First-principles data

* SrCaTi2O6 (Cmcm), -1% biaxial strain in the (001) plane: DFT-PBE volume 11.7 Å³/atom
* NbZrBa2O6 (No. 123): SevenNet-l3i5 (machine-learned potential) volume 14.9 Å³/atom
* TiHfGe2Si2 (No. 22), biaxial ε∥ = +1.2%, (001) plane: DFT-PBEsol volume 15.9 Å³/atom
* Ge5STe4 (No. 8): DFT-r2SCAN volume 26.6 Å³/atom
* Nb (Im-3m): DFT-PBEsol volume 17.7 Å³/atom; vs observed: volume 18.07 Å³/atom (diffraction)
* CoMnLi2P2 (No. 115), biaxial ε∥ = -0.5%, (001) plane: DFT-PBEsol volume 13.1 Å³/atom
* Ga3Al4N5As2 (No. 160): PW91 volume 14.0 Å³/atom
* SnHfSr2O6 (No. 12), pressurized to 1.5 GPa: DFT-PBE volume 13.7 Å³/atom
* Al2GaAsSb2 (No. 156), biaxial ε∥ = -0.75%, (0001) plane: DFT (LDA) volume 25.8 Å³/atom
* GeInSbTe4 (No. 119): DFT (LDA) volume 30.0 Å³/atom
* gray tin (Sn), biaxial ε∥ = +0.75%, (001) plane: DFT-PBEsol volume 35.2 Å³/atom; vs observed: unstrained Sn (Fd-3m): volume 34.19 Å³/atom (diffraction)
* SnCdFe3 (No. 160), biaxial ε∥ = -0.75%, (0001) plane: DFT-PBE volume 15.9 Å³/atom
* HfZr2NbN4 (R3m), +1.5% uniaxial strain along [0001]: DFT-PBEsol volume 11.4 Å³/atom
* beta-MoSi2: DFT-r2SCAN volume 13.3 Å³/atom; vs observed: MoSi2 (I4/mmm): volume 13.42 Å³/atom (diffraction)
* Mg5AgAuZn5 (Pm), -1.5% biaxial strain in the (010) plane: PET-MAD-S 1.6 (machine-learned potential) volume 17.7 Å³/atom
* 10H-ZnS (P63mc), +3% uniaxial strain along [0001]: DFT (LDA) volume 19.3 Å³/atom; vs observed: unstrained ZnS (10-layer polytype, P63mc): volume 19.76 Å³/atom (diffraction)
* Fe3Co3Cd2C2 (P4mm): DFT-PBEsol volume 11.0 Å³/atom
* HfAl2BaO6 (No. 121): DFT-PBEsol volume 10.6 Å³/atom
* α-V2Zn3O8: DFT-r2SCAN volume 11.1 Å³/atom
* Sn2SiC (No. 160): rev-vdW-DF2 volume 20.4 Å³/atom
* SnGeSe2 (No. 123): DFT-PBE volume 25.6 Å³/atom
* SnMgO2 (No. 156): DFT-PBEsol volume 15.2 Å³/atom
* L12 Co3Nb, pressurized to 7.5 GPa: DFT (LDA) volume 11.1 Å³/atom
* face-centered tetragonal In, biaxial ε∥ = +1.5%, (001) plane: PET-OMAD-S (machine-learned potential) volume 25.6 Å³/atom; vs observed: unstrained In (I4/mmm): volume 26.14 Å³/atom (diffraction)
* Pb2Ag2ZrBa (No. 189), pressurized to 2 GPa: DFT-PBE volume 25.7 Å³/atom
* ScCrGa2 (P4/mmm): DFT (LDA) (remark: not the ground state) volume 15.1 Å³/atom
* MoTa2C3 (No. 12), +0.75% strain applied along the [001] axis: DFT-r2SCAN volume 11.0 Å³/atom
* LaH3 (Fm-3m): DFT-PBEsol volume 10.4 Å³/atom
* PbPd2ZrCa (No. 65), pressurized to 1 GPa: DFT-PBEsol volume 20.4 Å³/atom
* CuBr-IV (P4/nmm): DFT (LDA) volume 19.8 Å³/atom; vs observed: CuBr (F-43m): volume 23.09 Å³/atom (diffraction)
* GaInPAs (No. 160): SevenNet-l3i5 (machine-learned potential) volume 25.1 Å³/atom
* V2Ti4HfN7 (No. 160), biaxial ε∥ = -1.5%, (0001) plane: PET-OMat-S (machine-learned potential) volume 9.5 Å³/atom